compound; symmetry; theory; result; experiment
PaSnCl6; R-3; r2SCAN+rVV10; "electron effective mass in the ab plane 3.4 mₑ; electron effective mass along c 2.7 mₑ"; -
Cs₂CdCrCl₆; I4/mmm, #139; r2SCAN+U+rVV10 shifted to the HSE06 gap; "calculated offset of the absorption onset above the band gap 0.36 eV; photon energy at which the direct absorption coefficient reaches 10 μm⁻¹ 2.90 eV; 589 nm absorption coefficient due to k-conserving transitions 0.00 per μm; photovoltaic efficiency limit of a 0.5 μm film from direct optical transitions 9.9 %"; -
pyrite-type SnN₂; -; r2SCAN meta-GGA; "hydrostatic pressure coefficient of the energy gap 39.5 meV/GPa; calculated change in band gap per unit volumetric strain -8.34 eV; calculated direct-gap volume deformation potential a_V -9.28 eV; incompressibility K 211 GPa"; bulk modulus 219 GPa
Rb₄U₅O₁₆Cl₂; P2₁/c, #14; r2SCAN meta-GGA; "NN U–O separation 1.82 Å; NN U–Cl separation 2.71 Å; NN Rb–O separation 2.77 Å"; -